Calculated properties

| compound | space group | system | theory | theoretical band gap [eV] | measured |
|---|---|---|---|---|---|
| MoReGaC | P-3m1 | on the lattice of MoMnGaC | rMGGAC | 0.0 | - |
| Al4CdSbAs3Se | #6 | - | MS2 | 1.3 | - |
| FeCrV2 | #225 | +1.5% [110]/[001] shear strain | hybrid DFT (HSE06) | 0.0 | - |
| MgTaPd6 | P4/mmm | - | DFT (r2SCAN) | 0.0 | - |
| Sn4ReCr3W4 | #38 | - | hybrid DFT (HSE06) | 0.0 | - |
| Sc2PbZrO6 | R3 | - | GW (G₀W₀@r²SCAN) | 4.4 | - |
| Fe3C | #167 | ferromagnetic alignment | OFR2 | 0.0 | Fe3C (Pnma): band gap = 0 eV (a metal, no gap) |
| ReWZr2S8 | #25 | +4.5% [100]/[001] shear strain | hybrid DFT (HSE06) | 0.0 | - |
| B4BiAsSb2 | Amm2 | +0.8% biaxial strain in the (001) plane | hybrid DFT (HSE06) | 1.0 | - |
| Pb2Sn2SeTe3 | #65 | under an applied pressure of 3 GPa | HSE03 | 0.0 | - |
| RhCo4RuMoTa | #38 | +3% [100] uniaxial strain, lateral dimensions fixed | DFT (r2SCAN) | 0.0 | - |
| BeCl2 | #72 | with the lattice vectors of BeBr2 | DFT (LDA) | 6.1 | - |
| TiSHCl | #160 | - | DFT (LDA) | 1.2 | - |
| TiCu2Se2Te | #44 | with the lattice vectors of Cu2SnSe2Te | hybrid DFT (HSE06) | 1.1 | - |
| BiYLa2Te2 | #44 | uniaxial strain ε = +1.2% along [001] | hybrid DFT (HSE06) | 0.0 | - |
| Ga2In4PtLa | #123 | +3% (001) biaxial strain, out-of-plane dimension fixed | DFT (r2SCAN) | 0.0 | - |
| InNi2PdSb | #156 | (0001) in-plane biaxial strain of +3% | HISS+SOC | 0.0 | - |
| Ti5SSe5Te4 | P3m1 | - | HSE06+D3(BJ) | 0.0 | - |
| Bi2SbGaTe6 | #160 | - | PBEsol+D3(BJ) | 0.0 | - |
| MoMgO4 | #15 | - | rVV10 | 2.7 | MoMgO4 (C2/m): optical gap = 4.97 eV (the energy at which the edge's Urbach tails converge, from 100 to 500 K, by optical absorption, on a single crystal) |
| Cr3Sr2As2O2 | #139 | moments aligned ferromagnetically | DFT (r2SCAN) | 0.0 | - |
| Mn3Sn2 | Pnma | -0.75% biaxial strain in the (001) plane | hybrid DFT (HSE06) | 0.0 | - |
| CdZrF6 | P-31c | -0.5% biaxial strain in the (0001) plane | hybrid DFT (HSE06) | 8.1 | - |
| Zn2CaSrCl8 | #82 | - | DFT-PBEsol | 4.4 | - |
| MnCa2O3 | #71 | uniaxial strain ε = +1.2% along [010] | DFT (LDA) | 1.2 | - |
| SnCd2Pb2Se5 | #2 | under an applied pressure of 4 GPa | HSE12s | 0.7 | - |
| TlSrO6I | #149 | uniaxial strain ε = -1% along [1-100] | WC | 1.8 | - |
| ZnCr | #221 | - | DFT-PBEsol | 0.0 | - |
| Ni2Au7 | #162 | uniaxial strain ε = -1.5% along [1-100] | hybrid DFT (HSE06) | 0.0 | - |
| Sc2AuIn | P4/mmm | - | HISS+SOC | 0.0 | - |
| Zn4La3Si2 | #189 | with the lattice vectors of Sc3Zn4Si2 | DFT (r2SCAN) | 0.0 | - |
| NbC | F-43m | - | HISS | 0.0 | NbC (NaCl type, Fm-3m): band gap = 0 eV (a metal, no gap) |